DFT results

Task: estimate the PBEsol result for monoclinic GaInO$_{3}$ (space group Cm, monoclinic) (+1.5% uniaxial strain along [010], other dimensions held).
Answer: E$_{strained}$ − E$_{unstrained}$ 1.646 meV/atom and uniaxial tensile stress (negative in compression) 3.315 GPa

Q: What does r2SCAN+D4 give for K5RbS6 (space group Amm2) (-4.5% biaxial strain in the (100) plane)?
A: The E$_{strained}$ − E$_{unstrained}$ is 14.73 meV/atom and the average in-plane stress (tensile positive) is -1.666 GPa.

Task: estimate the GLLB-SC result for a two-dimensional (2D) nanosheet of ordered In$_{0.5}$Ga$_{0.5}$S (+1% uniaxial strain along a shortest lattice vector).
Answer: electron effective mass 0.28 m_e

Task: estimate the PBEsol+D3(BJ) result for 10H-ZnS (at 1.5 GPa).
Answer: electron effective mass 0.17 m_e
Experiment gives ZnS (phase not stated) at ambient pressure an electron mass of 0.27 m_e.

Task: estimate the PET-OMAD-S (machine-learned potential) result for orthorhombic HgMgSeTe (space group Pmm2, orthorhombic).
Answer: volume per atom 31 Å³/atom

Q: What does PBE give for cubic MgLi$_{6}$Cl$_{8}$ (space group Fm$\bar{3}$m, cubic)?
A: The electron effective mass is 0.43 m_e.

Task: estimate the PBE result for monoclinic Ga$_{3}$P$_{2}$N (space group Cc, monoclinic) (-2.4% uniaxial strain along [010], other dimensions held).
Answer: E$_{strained}$ − E$_{unstrained}$ 6.333 meV/atom and uniaxial tensile stress (negative in compression) -4.884 GPa

Task: estimate the PET-OMat-S (machine-learned potential) result for cubic Re$_{2}$Zn$_{2}$O$_{7}$ (space group Fd$\bar{3}$m, cubic).
Answer: lowest optical phonon frequency at Γ (imaginary shown as negative) -224.3 cm⁻¹

Q: What does PBE+D3(BJ) give for trigonal InAgSSe (space group P3m1, trigonal)?
A: The density ρ is 5.266 g/cm³, the mean nearest-neighbor separation is 2.542 Å, the a is 4.193 Å, the c lattice constant is 6.910 Å and the ⟨d⟩ from the Ag site to its 3 NNs is 2.559 Å.

Task: estimate the PBEsol result for orthorhombic Ni$_{2}$CoFe (space group Pmmm, orthorhombic) (-3% biaxial strain in the (001) plane, other dimensions held).
Answer: net magnetization 1.4 μB per atom

Q: What does r2SCAN+rVV10 give for a two-dimensional (2D) nanosheet of GaSe?
A: The ionisation energy is 6.1 eV.

Q: What does PBE give for L10 PtNi?
A: The density of states within about 0.2 eV of the Fermi energy is 1.466 states/eV per atom, the average electron speed at the Fermi level is 3.294 10⁵ m/s, the near-E$_{F}$ spin polarization is -54.82 % and the maximum site-projected spin moment is 0.751 μ_B.
As measured, Ni0.5Pt0.5 (alloy, Fm-3m) has an ordered moment of 0.28 μB (for Ni, magnetic diffuse neutron scattering).

Q: What does PBE+SOC give for monoclinic ordered Si$_{0.5}$Ge$_{0.5}$ (space group Cm, monoclinic)?
A: The theoretical E$_{gap}$ is 0.4 eV.
When Si0.5Ge0.5 (alloy, amorphous) is measured, the optical gap is 1.45 eV (film, hydrogenated a-Si,Ge:H, about 50 at.% Ge, glow discharge, Tauc plot).

Q: What does PBEsol give for tetragonal HgCdSTe (space group P4/mmm, tetragonal)?
A: The density ρ is 8.260 g/cm³, the mean nearest-neighbor separation is 2.857 Å, the a is 4.040 Å, the c lattice constant is 5.822 Å and the ⟨d⟩ from the Cd site to its 6 NNs is 2.875 Å.

Task: estimate the PBE+D3(BJ) result for GeSi5C5Sn (space group Pm) (-2% biaxial strain in the (001) plane).
Answer: density of states within about 0.4 eV of the Fermi energy 0.126 states/eV per atom, E$_{strained}$ − E$_{unstrained}$ 10.40 meV/atom and average in-plane stress (tensile positive) -6.660 GPa

Task: estimate the LDA result for In2GaAl2P5 (space group Imm2).
Answer: volume per atom 22 Å³/atom

Q: What does PBEsol give for tetragonal TaHfPb$_{2}$O$_{6}$ (space group P4/mmm, tetragonal) (+0.5% biaxial strain in the (001) plane)?
A: The density of states within about 0.2 eV of the Fermi energy is 0.329 states/eV per atom, the E$_{strained}$ − E$_{unstrained}$ is 0.698 meV/atom and the average in-plane stress (tensile positive) is 1.981 GPa.

Q: What does PBEsol give for rock-salt TiN (+0.75% uniaxial strain along [110])?
A: The lowest optical phonon frequency at Γ (imaginary shown as negative) is 525.3 cm⁻¹.

Q: What does PBE+D3 give for monoclinic Zn$_{5}$Mg$_{3}$S$_{4}$Se$_{4}$ (space group Pm, monoclinic) (-1.5% uniaxial strain along [010])?
A: The hole effective mass (harmonic mean over directions) is 0.398 m_e.

Task: estimate the PBE result for tetragonal Ga$_{2}$Ag (space group P4/mmm, tetragonal).
Answer: density ρ 7.236 g/cm³, mean nearest-neighbor separation 2.640 Å, a 3.012 Å, c lattice constant 6.256 Å and ⟨d⟩ from the Ag site to its 12 NNs 2.886 Å

Q: What does PET-OMAD-S (machine-learned potential) give for hexagonal WS$_{3}$ (space group P6/mmm, hexagonal) (at 2 GPa)?
A: The volume per atom is 26 Å³/atom.

Task: estimate the PBE result for Cs4SnPI3 (space group P-6m2) (+1% uniaxial strain along [0001]) (remark: doubtful).
Answer: E$_{strained}$ − E$_{unstrained}$ 0.784 meV/atom

Q: What does LDA give for a two-dimensional (2D) nanosheet of ReMoS$_{3}$Se (-0.75% uniaxial strain along a shortest lattice vector) (remark: doubtful)?
A: The E$_{vac}$ − E$_{F}$ is 4.6 eV.

Task: estimate the PBE result for trigonal ZnCd$_{2}$MgO$_{4}$ (space group P3m1, trigonal) (-0.5% biaxial strain in the (11-20) plane).
Answer: hole effective mass (harmonic mean over directions) 0.336 m_e, E$_{strained}$ − E$_{unstrained}$ 0.369 meV/atom and average in-plane stress (tensile positive) -0.706 GPa